DFT results

According to LAK, intermetallic CaCu<sub>6</sub>Ga<sub>2</sub> (P4/mmm) (constrained to the CaCu<sub>6</sub>Si<sub>2</sub> lattice) has a DOS within ~0.2 eV of E<sub>F</sub> of 0.331 states/eV per atom.
At the PBEsol level, AsTe (Fm-3m) shows a DOS within ~0.2 eV of E<sub>F</sub> of 0.497 states/eV per atom and an avg. Fermi velocity v<sub>F</sub> of 15.75 10⁵ m/s.
According to BEEF-vdW, LaCr2Si2 (I4/mmm) has a DOS within ~0.2 eV of E<sub>F</sub> of 0.531 states/eV per atom and a max. atomic spin moment m<sub>s</sub> of 2.301 μ_B.
According to PBEsol, ScNi2Al5 (Immm) (on the lattice of LaNi2Al5) has a DOS within ~0.2 eV of E<sub>F</sub> of 0.350 states/eV per atom.
At the BLYP+SOC level, CoNi (R-3m) (at 9 GPa) shows a DOS within ~0.2 eV of E<sub>F</sub> of 1.045 states/eV per atom, a max. atomic spin moment m<sub>s</sub> of 1.565 μ_B and a largest magnitude of the atomic orbital moment μ<sub>L</sub> of 0.062 μ_B. Experiment gives CoNi (alloy, Fm-3m) at ambient pressure an ordered moment of 1.8 μB (for Co, neutron diffuse scattering).
According to HSE06, intermetallic Ta<sub>5</sub>W<sub>4</sub>Co (P4/mmm) has a DOS within ~0.2 eV of E<sub>F</sub> of 0.504 states/eV per atom.
According to LDA, zinc-blende MnTe ((111) biaxial strain, ε = -1.5%) has a DOS within ~0.2 eV of E<sub>F</sub> of 0.892 states/eV per atom, an avg. Fermi velocity v<sub>F</sub> of 2.971 10⁵ m/s, a spin polarization P close to the Fermi level of -38.99 %, a max. atomic spin moment m<sub>s</sub> of 3.904 μ_B, an E<sub>MCA</sub>/V (easy axis positive) of 0.580 MJ/m³ and an orbital magnetic moment of the most magnetic element of 0.053 μ_B. When unstrained MnTe (NiAs type, P63/mmc) is measured, the ordered moment is 5 μB (for Mn).
According to HSE06, intermetallic Zn<sub>2</sub>GaMg (Pmma) (+2% axial strain in the [001] direction) has a DOS within ~0.2 eV of E<sub>F</sub> of 0.278 states/eV per atom, an energy relative to the unstrained structure of 2.237 meV/atom and a stress along the uniaxial loading direction (positive for tension) of 2.079 GPa.